RuVTiC (space group P-3m1), Cl-for-C substitution (next to 6 Ti), 1 out of 8 by r2SCAN+SOC (remark: doubtful: it includes the strain energy of another functional's geometry) => substitution energy 2.0 eV
IrCo (space group C2/m) by PBE => mean distance from Co to its 12 nearest neighbours 2.625 Å, mean distance from Ir to its 12 nearest neighbours 2.630 Å
Si5C (space group I-4m2), P substituting for Si (site 2 of 3), 1 in 45 by PBEsol => density of states within about 0.4 eV of the Fermi level 0.131 states/eV per atom
MoWS2Se2 (space group P-6m2), As-for-S substitution, 1 out of 8 by PBE+D3(BJ) => lattice constant a 3.231 Å, lattice constant c 12.27 Å, mean distance from the doped site to its 3 nearest neighbours 2.535 Å, change in volume per atom -0.188 %
WCa3O6 (space group P21/c) by PBEsol => theoretical widest gap near the Fermi level 3.160 eV, theoretical gap between filled and empty levels 3.160 eV [expt.: band gap 3.6 eV (powder, diffuse reflectance)]
ordered In0.2Ga0.8N (space group I-4), neutral N vacancy (next to 3 Ga and 1 In), 30 atoms per supercell, pure elements as reference by SCAN (remark: doubtful: it includes the strain energy of another functional's geometry) => formation energy 3.4 eV
Bi3SbTe6, neutral Bi vacancy (site 1 of 3) in a sheet, cell size N_atoms = 20 by LDA (remark: doubtful) => net spin moment of the cell 0.333 μB, largest spin moment on one atom 0.134 μB
CaMgF4 (space group P4/mmm) by rSCAN (remark: doubtful: it includes the strain energy of another functional's geometry) => energy of mixing from CaF2 and MgF2 in the Fm-3m structure 46.80 meV/atom
SnPtS2Se2 (space group C2/m) by PET-MAD-S 1.6+D3(BJ) (machine-learned potential) => bulk modulus 42 GPa
2H-CrSe2, neutral B interstitial, +1% biaxial strain in the (0001) plane, 24-atom supercell by HSE06 (remark: doubtful: the cells may be in different spin or electronic states, so their differences needn't come from the stated change) => theoretical widest gap near the Fermi level 0.323 eV, theoretical gap between filled and empty levels 0.323 eV, largest spin moment on one atom 2.682 μB [expt.: CrSe2 (1H (trigonal prismatic) monolayer, P63/mmc): band gap 0.75 eV (monolayer, film, nanostructure, scanning tunneling spectroscopy)]
Ti2GaAs3 (space group P-6m2), Si substituting for Ga, 1 in 4 by PBE => lattice constant a 3.615 Å, lattice constant c 10.57 Å, mean distance from the doped site to its 6 nearest neighbours 2.942 Å, change in volume per atom 1.845 %
In2Fe9GeC3 (space group P-3m1) by PBEsol => density 8.631 g/cm³, mean distance to the nearest neighbour 2.041 Å, lattice constant a 5.367 Å, lattice constant c 6.486 Å, mean distance from In to its 12 nearest neighbours 2.701 Å, mean distance from Ge to its 12 nearest neighbours 2.619 Å
NbMnC2(10-10) (space group P63/mmc), d_slab = 4.9 Å by PBE (remark: doubtful) => work function 4.6 eV
MgSiN2, film with its surfaces parallel to the (110) planes, ≈10-Å-thick layer with the outermost Mg substituted by Be, indices in the ordered crystal's lattice basis by PBEsol => electron affinity 3.6 eV
NiPtMo (space group Imm2) by PET-OMat-S (machine-learned potential) => shear modulus (Hill average) 103.5 GPa, Young's modulus (Hill average) 271.9 GPa
Cr2CaO4 (space group Fd-3m) by PBEsol => density 4.275 g/cm³, mean distance to the nearest neighbour 2.029 Å, lattice constant a 8.647 Å, mean distance from Ca to its 4 nearest neighbours 2.167 Å [expt.: Cr2CaO4 (phase not stated): density 4.8 g/cm³ (pycnometry)]